MEAM (force field) gives dhcp Pd (ε_[11$\bar{2}$0] = -0.8%, uniaxial) (remark: without LO-TO splitting) a highest phonon wavenumber at q = 0 (without LO–TO splitting) of 194 cm-1.
rVV10 gives WSTe (C2/m, #12) (remark: without LO-TO splitting) a highest phonon wavenumber at q = 0 (without LO–TO splitting) of 334 cm-1.
r²SCAN predicts that Pb$_{2}$SnS$_{2}$Te (P$\bar{3}$m1, #164) (at a pressure of 4 GPa) (remark: without LO-TO splitting) has a highest phonon wavenumber at q = 0 (without LO–TO splitting) of 234 cm-1.
HSE06 predicts that InCu (P6$_{3}$/mmc, #194) (remark: without LO-TO splitting) has a highest phonon wavenumber at q = 0 (without LO–TO splitting) of 241 cm-1.
PBEsol predicts that TlRbBi$_{2}$S$_{4}$ (C2, #5) (using the CsRbBi$_{2}$S$_{4}$ cell parameters) (remark: without LO-TO splitting) has a highest phonon wavenumber at q = 0 (without LO–TO splitting) of 293 cm-1.
r²SCAN predicts that Ta$_{3}$Mo$_{5}$ (Im$\bar{3}$m, #229) (remark: without LO-TO splitting) has a highest phonon wavenumber at q = 0 (without LO–TO splitting) of 248 cm-1.
r²SCAN+rVV10 predicts that r-BN (R3m, #160) (ε_[11$\bar{2}$0] = +2%, uniaxial) (remark: without LO-TO splitting) has a highest phonon wavenumber at q = 0 (without LO–TO splitting) of 1338 cm-1. In experiments on unstrained BN (rhombohedral, ABC stacking, R3m), the highest zone-centre phonon is 1366 cm⁻¹ (powder, Raman spectroscopy).
rev-vdW-DF2 gives MgTe (R-3m) (remark: without LO-TO splitting) a highest phonon wavenumber at q = 0 (without LO–TO splitting) of 250 cm-1.